DFT results

compound, space group, system, measured, functional, result
NbNi2Te2, Pnma, -, -, r2SCAN+rVV10, energy barrier for interlayer sliding 1.49 meV/Å²; interlayer sliding barrier (at the harder gap if there are two) 1.49 meV/Å²
lithium magnesium zinc sulfide Li8Mg3Zn3S10, Pmm2, P_S defect, -, r²SCAN, width of the acceptor-related luminescence band at room temperature 0.43 eV
Ba4O8TeV2, C2/m, Va_O defect, -, "r2SCAN, against HSE06's band edges", defect donor level below the conduction band edge 1.71 eV; ionisation energy of the defect's deepest level with respect to the closer band edge 0.89 eV
SSe4Zn5, R3m, -, -, "a hybrid's calculation of manganese's light (HSE06 ΔSCF on r2SCAN+U's structure, scaled to measurement)", Mn²⁺ emission energy 2.15 eV
silver iron fluoride AgFe2F7, P-1, -, -, HSE, calculated Eg^dir 2.27 eV
magnesium molybdenum oxide Mg3Mo2O9, Pnma, -, -, HSEsol, calculated Eg^dir 5.29 eV; calculated E_gap with SO coupling 5.26 eV; crystallographic density Dx 3.49 g/cc; decomposition energy ΔEd (compound minus competing phases) 24 meV/atom
bismuth tungsten oxide Bi2W3O12, Pca21, Cl_i defect, -, "the study of a defect (r2SCAN, against HSE06's band edges)", "defect formation energy (DFE) with EF at the center of the band gap, under defect-favoring growth conditions 3.51 eV; formation energy of interstitial Cl at mid-gap, referenced to elemental Cl 2.31 eV"
yttrium hafnium nitride Y4Hf5N10, C2/m, (001) face, -, r²SCAN, WF 2.8 eV
cobalt platinum silicide Co7Pt24Si, Pm-3m, -, -, r²SCAN, bulk modulus K 245 GPa
sodium beryllium zinc phosphide Na3Be2ZnP3, P-62m, -, -, "the study of doping limits (r2SCAN, against HSE06's band edges)", p-type dopability limit above the valence band edge -0.43 eV; EC − EF at the n-type doping limit -0.94 eV; larger of the n-type and p-type doping limits -0.43 eV
chalcopyrite cadmium silicon arsenide, I-42d, -, "band gap 1.55 eV, band gap 1.6 eV", HSE, calculated Eg^dir 1.44 eV; calculated E_gap with SO coupling 1.39 eV
beta-lead dioxide, -, -, -, r2SCAN+rVV10, magnetic moment per atom 0.0 μB/atom
Ni2Al2O2(AsO3)(AsO4), P-1, -, -, r2SCAN+U, magnetic moment per atom 0.0 μB/atom
TlIn3(BO3)4, R-3c, -, -, G₀W₀@r2SCAN, bandgap calculated with G0W0 4.55 eV
BeGa2GeN4, Pmn21, (110) surface, -, r²SCAN, surface energy γ 1.8 J m-2
lanthanum molybdenum oxide LaMoO4, Cmc21, -, -, r²SCAN, largest site-resolved magnetic moment 0.20 μ_B; saturation magnetisation μ_0M_s 0.00 T; magnitude of the spin polarisation P at the Fermi energy 0.00 %; energetic preference for ferromagnetism over the lowest-lying alternative ordering -4 meV per magnetic atom